Formula  Space group  System  experiment  Functional  Calculated band gap [eV]
PdBaO₃  P6₃mc, #186  +1.2% axial strain in the [11-20] direction  -  B3PW91  3.58
Sc₃N₂  P-3m1, #164  -  -  v2-sregTM  0.00
strontium metaphosphate  C2/m, #12  -  SrP2O6 (amorphous): optical gap 6.8 eV (VUV transmission edge)  DSH  8.09
ZnPSe  Pmn21  on the lattice of CoPSe  -  HSE06  0.00
In₂PdMg₆  P-62m, #189  -  -  HSE06  0.00
InSbSe₃  Cmc2₁, #36  -1.5% axial strain in the [100] direction  unstrained InSbSe3 (α, orthorhombic): band gap 1.1 eV  r2SCAN+D3(BJ)  0.57
Cd₃Mg₂Se₂Te₃  Imm2, #44  pressure: 2 GPa  -  B3PW91  2.35
Zn₂MgO₃  P3m1, #156  pressure: 20 GPa  Zn2MgO3 (alloy, P63mc): band gap 3.99 eV (film, optical transmission)  PBEsol  1.40
Mg5AsP7  Cm  -  -  evGW0@r2SCAN  1.20
half-Heusler SnRhNb  -  -  -  GW (G0W0@r2SCAN)  1.02
Ti2Se  P63/mmc  -  -  HISS+SOC  0.00
TaSi3CGe3  Pmm2  -  -  r²SCAN  0.00
Al₃PAs₂  I4/mmm, #139  -  -  TM  0.00
MnCd₂I₅Cl  Cm, #8  -3% axial strain in the [100] direction  -  PBEsol+SOC  1.23
Cu2InScSe3S  P1  -  -  r²SCAN  1.19
ZnCdSn3O8  Cm  +0.5% uniaxial strain along [010]  -  HSE06  2.98